Calculated properties

hexagonal Pt₈LaSrB₂ in P6/mmm was studied in r2SCAN, where its mass per unit volume equals 15.04 g/cc, its energy relative to competing phases equals -14 meV per atom, its cohesive energy equals 6.10 eV/atom and its density of states at the Fermi level equals 0.29 per eV per atom.
rhombohedral TaLiO₂ in R3m was studied in r2SCAN, where its total magnetic moment per atom equals 0.00 μB/atom.
Within r²SCAN+rVV10, cubic BiBaCs in F4̄3m is found to have a mass per unit volume of 5.58 g/cc, an energy relative to competing phases of 246 meV per atom and a cohesive energy of 2.53 eV/atom.
CClF3 in Cmc21 was studied in r²SCAN+D4, where its ΔE_f equals -1.56 eV/atom.
Within DD-RSH-CAM with spin-orbit coupling, Li2CdO2 in P-3m1 is found to have a computed band gap of 5.01 eV.
Within r²SCAN+U, orthorhombic BiMn₂O₆P in Pnma is found to have a highest magnetic moment on any atom of 4.18 μ_B, a volume magnetization μ_0M of 0.00 T and an energy gain of the FM state over the most stable alternative spin configuration of -14 meV per magnetic atom.
Within r2SCAN, orthorhombic FeHfSb in Pnma is found to have a bulk modulus B of 123 GPa.
cubic Li₂O in Fm3̄m was studied in r2SCAN, where its bulk modulus B equals 87 GPa. Experiment gives it a bulk modulus of 75 GPa (antifluorite (alpha), powder XRD under pressure).